First-principles data

We ran rVV10 on triclinic LuBr₂Cl [P1, No. 1] and found that its frequency of the lowest Γ-point optical mode (negative values denote imaginary frequencies) is 48.73 cm⁻¹.

We ran DFT (LDA) on MgCd3Se4 [P-43m] (remark: doubtful) and found that its total (electronic + ionic) dielectric constant is 9.8.

When cubic Y₄O [Pm3̄m, No. 221] is calculated with DFT-PBEsol, the atomic volume is 23.3 Å3/atom.

We ran r2SCAN+SOC on rhombohedral BaPdCuGa [R3m, No. 160] (ε_biax = +1.5% in the (0001) plane) and found that its electronic DOS in a window of about ±0.2 eV centered on the Fermi energy is 0.570 states/eV per atom, its Fermi velocity averaged over the Fermi surface is 5.280 10⁵ m/s, its strain energy Es is 4.906 meV atom⁻¹ and its mean biaxial stress (tension positive) is 2.310 GPa.

We ran DFT-HSE06 on rhombohedral PbB₂SiO₆ [R3̄, No. 148] and found that its calculated E_gap is 5.78 eV.

We ran DFT-HSE06 on c-BN ([110]–[001] shear strain: +1.5%) and found that its calculated minimum vertical band gap is 10.26 eV. In experiments on BN (hexagonal (layered), P63/mmc), the smallest direct gap is 6.42 eV (film, 300 K, photocurrent excitation spectroscopy).

We ran DFT-r2SCAN on monoclinic Rb₂H₂Te [C2/c, No. 15] and found that its atomic volume is 31.2 Å3/atom.

When trigonal BaCu₂Se₂ [P3̄m1, No. 164] is calculated with DFT-PBEsol, the heat of formation is -0.83 eV/atom.

When tetragonal LaSc₃N₄ [P4/mmm, No. 123] (at the lattice parameters of YSc₃N₄) is calculated with r2SCAN-L, the electronic DOS in a window of about ±0.2 eV centered on the Fermi energy is 0.142 states/eV per atom.

We ran DFT-r2SCAN on Rb2TiBr4Cl2 [I4/mmm] and found that its calculated E_gap is 1.70 eV.

When Au4InSn3 [Pmm2] is calculated with DFT (LDA), the electronic DOS in a window of about ±0.2 eV centered on the Fermi energy is 0.338 states/eV per atom.

We ran DFT-PBEsol on hexagonal HfMoSi [P6̄2m, No. 189] (at the lattice parameters of TaMoSi) and found that its electronic DOS in a window of about ±0.2 eV centered on the Fermi energy is 0.897 states/eV per atom.

When monoclinic Rb₄HClBr₂ [P2/m, No. 10] is calculated with DFT-HSE06, the minimum first-shell coordination distance d_min of Cl is 3.305 Å and the longest Cl bond length in the first coordination shell is 3.307 Å.

We ran PET-OMat-S (machine-learned potential) on orthorhombic MnHgS₂ [Pmc2₁, No. 26] (remark: not the ground state) and found that its frequency of the lowest Γ-point optical mode (negative values denote imaginary frequencies) is 22.97 cm⁻¹.

When rhombohedral PbBi₂HfO₆ [R3, No. 146] is calculated with DFT-HSE06 (remark: doubtful: two programs disagree under PBEsol; without LO-TO splitting), the highest-frequency Γ mode without LO–TO splitting is 626 cm⁻¹.

When trigonal YInSe₃ [P3m1, No. 156] is calculated with rev-vdW-DF2, the frequency of the lowest Γ-point optical mode (negative values denote imaginary frequencies) is 28.62 cm⁻¹.

We ran DFT-PBEsol on rhombohedral Y₂CrN [R3̄m, No. 166] (remark: without LO-TO splitting) and found that its highest-frequency Γ mode without LO–TO splitting is 370 cm⁻¹.

When trigonal CsRb₂At₃ [P3̄m1, No. 164] (ε_biax = +1% in the (0001) plane) is calculated with DFT-r2SCAN, the total (electronic + ionic) dielectric constant is 5.2.

When orthorhombic Cs₄Au₂SbP [Amm2, No. 38] is calculated with DFT-HSE06, the calculated E_gap is 1.56 eV.

We ran PBEsol+DMFT on trigonal NiPtSn₂ [P3̄m1, No. 164] and found that its maximum long-time d-shell magnetic moment in the paramagnetic phase is 0.047 μ_B, its maximum instantaneous local moment of a d shell is 0.973 μ_B and its m*/m_band is 1.111.

We ran DFT-PBEsol on YSc2InN4 [I-4m2] and found that its incompressibility is 188 GPa.

When monoclinic Ba₂SrCaS₄ [P2/m, No. 10] (+1.5% [100] uniaxial strain) is calculated with DFT-PBEsol, the calculated minimum vertical band gap is 2.005 eV.

When trigonal HfSnO [P3m1, No. 156] is calculated with r2SCAN+rVV10, the atomic volume is 20.4 Å3/atom.

We ran r2SCAN+SOC on monoclinic WZrSi₂ [P2₁/m, No. 11] and found that its atomic volume is 15.8 Å3/atom.